Computed values

Within r²SCAN, Pu2AsON (P3m1) is found to have a volume of 17.6 Å³ per atom.
Within r²SCAN, La5Pd2In (I4/mcm) is found to have a volume of 30.0 Å³ per atom.
Ga3Nb2 (Fdd2) was studied in r²SCAN, where its volume equals 15.9 Å³ per atom.
Sn2GaPd9 (P4/mmm) was studied in r²SCAN, where its volume equals 15.6 Å³ per atom.
YScPtAu (F-43m) was studied in r²SCAN, where its volume equals 20.3 Å³ per atom.
Ho4TiO4Se4 (C2/m) was studied in r²SCAN, where its volume equals 18.7 Å³ per atom.
C11H18EuI2N4O3 (P-1) was studied in r2SCAN+rVV10, where its volume equals 11.3 Å³ per atom.
Within r²SCAN, GaSc6S4 (Cmcm) is found to have a volume of 18.9 Å³ per atom.
Sn2GaLa2 (C2/m) was studied in r²SCAN, where its volume equals 29.4 Å³ per atom.
Al3ZnCr8 (P4/mmm) was studied in r²SCAN, where its volume equals 13.4 Å³ per atom.
BiScYTe (R3m) was studied in r2SCAN+rVV10, where its volume equals 28.3 Å³ per atom.
Within r²SCAN, Sr2AcTaO6 (P21/c) is found to have a volume of 15.6 Å³ per atom.
Cr2Sr2O7 (C2/m) was studied in r2SCAN+U, where its volume equals 16.2 Å³ per atom.
Within r²SCAN, Pd3Rh2La (Cmmm) is found to have a volume of 17.9 Å³ per atom.
NaGeTcO5 (C2/c) was studied in r²SCAN, where its volume equals 12.2 Å³ per atom.
PuLi2Cs3Br9 (P-3m1) was studied in r2SCAN+rVV10, where its volume equals 33.2 Å³ per atom.
C14H16CuF6N8O6S2 (P-1) was studied in r2SCAN+rVV10, where its volume equals 10.3 Å³ per atom.
Within r²SCAN, InAu5K3 (Imma) is found to have a volume of 26.0 Å³ per atom. In experiments on InAu5K3 (Imma), the volume is 25.80 Å³/atom (293 K, diffraction).
MgTl3Cl5 (I4/mcm) was studied in r2SCAN+rVV10, where its volume equals 27.7 Å³ per atom.
MgBaGeS4 (Fdd2) was studied in r2SCAN+rVV10, where its volume equals 25.9 Å³ per atom.
Within r²SCAN, BaAgZnGa2 (I-4m2) is found to have a volume of 22.7 Å³ per atom.
Rb5Te3 (I4/m) was studied in r2SCAN+rVV10, where its volume equals 41.7 Å³ per atom.
Within r²SCAN, AlBa3Si2 (P2_1/c) is found to have a volume of 35.8 Å³ per atom.
aluminum orthophosphate (C2) was studied in r²SCAN, where its volume equals 16.2 Å³ per atom. Measurements on it find a volume of 15.72 Å³/atom (diffraction).